Computed values

Al$_{2}$IrCoBe$_{8}$ in P-4m2 (uniaxial strain ∥ [100]: +1%) was studied in LDA, where its computed E$_{g}$^dir equals 0.627 eV. Within r2SCAN, AlSb$_{2}$Se in P-1 (at the lattice parameters of InSb$_{2}$Se) is found to have a computed E$_{g}$^dir of 0.979 eV. Within HSE06, NaLiSc2S4 in P3m1 (at 8 GPa) is found to have a computed E$_{g}$^dir of 3.356 eV. silver bifluoride in P6$_{3}$/mmc (+0.8% isotropic strain within the (0001) plane) was studied in HSE06, where its computed E$_{g}$^dir equals 3.726 eV, its total energy per atom referenced to zero strain equals 0.195 meV atom⁻¹ and its average in-plane normal stress (+ tensile, − compressive) equals 0.265 GPa. Within LDA, r-boron nitride in R3m is found to have a computed E$_{g}$^dir of 4.602 eV. In the lab, BN (hexagonal (layered), P63/mmc) shows a smallest direct gap of 6.42 eV (film, 300 K, photocurrent excitation spectroscopy). carbon dioxide in P4$_{2}$/mnm (external pressure of 2 GPa) was studied in HSE06, where its computed E$_{g}$^dir equals 9.233 eV. Within HSE06, TaZrScO$_{6}$ in P4$_{2}$nm is found to have a computed E$_{g}$^dir of 5.045 eV. GeCl$_{2}$F$_{3}$I in Cmce was studied in r2SCAN+D3(BJ), where its computed E$_{g}$^dir equals 2.547 eV. MoZn$_{2}$O$_{4}$ in C2/c (uniaxial strain ∥ [010]: -1.2%) was studied in HSE06, where its computed E$_{g}$^dir equals 1.116 eV. LaBiCu2O4 in P-3m1 (on the lattice of LaYCu2O4) was studied in DSH, where its computed E$_{g}$^dir equals 4.113 eV. bismuth oxytelluride in I4/mmm was studied in HSE06, where its computed E$_{g}$^dir equals 1.734 eV. Sr2SiH8 in C2/m was studied in optB88-vdW, where its computed E$_{g}$^dir equals 3.090 eV. SnMgNa$_{2}$Cl$_{6}$ in R3 was studied in GW (G0W0 from HSE06), where its computed E$_{g}$^dir equals 5.978 eV. ZnHg$_{2}$MgTe$_{4}$ in P-4m2 (ε = +1% along [001], all other strain components zero) was studied in HSE06, where its computed E$_{g}$^dir equals 1.081 eV, its hole eff. mass (directional harmonic avg.) equals 0.186 m_e, its total energy per atom referenced to zero strain equals 0.559 meV atom⁻¹ and its applied uniaxial stress (σ > 0 for tension) equals 0.537 GPa. WMoNb$_{2}$S$_{6}$Se$_{2}$ in P1 (-1% isotropic strain within the (001) plane) was studied in HSE06+D3(BJ) (remark: doubtful), where its computed E$_{g}$^dir equals 0.454 eV. ScTiO3 in Pmn21 was studied in evGW@r2SCAN, where its computed E$_{g}$^dir equals 0.912 eV. yttrium tantalate in Cmc2$_{1}$ (ε = +3% along [001], all other strain components zero) was studied in PBEsol, where its computed E$_{g}$^dir equals 3.794 eV. In experiments on unstrained YTaO4 (C2/c), the band gap is 5.0 eV (transmittance). Within HSE06, TaBiBa$_{2}$O$_{6}$ in Pmm2 is found to have a computed E$_{g}$^dir of 3.192 eV. Measurements on TaBiBa2O6 (R-3) find a band gap of 3.2 eV (film, 40 nm, optical absorption). Within vdW-DF-cx, C5H7N11O6 in P-1 is found to have a computed E$_{g}$^dir of 1.742 eV. Within HSE06+D3(BJ), C8H6N2O2Se4 in P-1 (on the lattice of C8H6N2O2S4) is found to have a computed E$_{g}$^dir of 1.174 eV and a hole eff. mass (directional harmonic avg.) of 0.423 m_e. Within HSE06+D3(BJ), C$_{16}$H$_{10}$O$_{4}$S$_{10}$ in P-1 is found to have a computed E$_{g}$^dir of 1.502 eV. Ag$_{15}$P$_{4}$S$_{16}$Cl$_{3}$ in I-43d (-3% isotropic strain within the (110) plane) was studied in HSE06, where its computed E$_{g}$^dir equals 2.566 eV, its total energy per atom referenced to zero strain equals 6.346 meV atom⁻¹ and its average in-plane normal stress (+ tensile, − compressive) equals -1.491 GPa. Within r2SCANh, C3H6N8O in P21/c is found to have a computed E$_{g}$^dir of 4.202 eV. Within HSE06+D3, carbonyl sulfide in R3m is found to have a computed E$_{g}$^dir of 6.371 eV and a hole eff. mass (directional harmonic avg.) of 4.116 m_e. MgHg3Se2Te2 in P3m1 was studied in B3LYP, where its computed E$_{g}$^dir equals 0.318 eV. Within sX-LDA, CdSn$_{4}$S$_{4}$Te in I4/m is found to have a computed E$_{g}$^dir of 0.889 eV. Within HSE06, Al$_{3}$B$_{5}$P$_{5}$As$_{3}$ in P3m1 is found to have a computed E$_{g}$^dir of 0.994 eV. Within PBE0, C$_{2}$N$_{2}$O$_{3}$ in Pnma is found to have a computed E$_{g}$^dir of 5.098 eV. C8O4Se2 in Pca21 (on the lattice of C8O4S2) was studied in HSE06+D3(BJ), where its computed E$_{g}$^dir equals 2.047 eV. GaK$_{3}$P$_{2}$ in C2/c was studied in DD-RSH-CAM, where its computed E$_{g}$^dir equals 2.906 eV. Sr2AuSbO6 in C2/m was studied in HSEsol, where its computed E$_{g}$^dir equals 3.463 eV and its hole eff. mass (directional harmonic avg.) equals 2.891 m_e. Within rVV10, C$_{2}$H$_{6}$Hg in P2$_{1}$/c (external pressure of 2 GPa) is found to have a computed E$_{g}$^dir of 4.039 eV.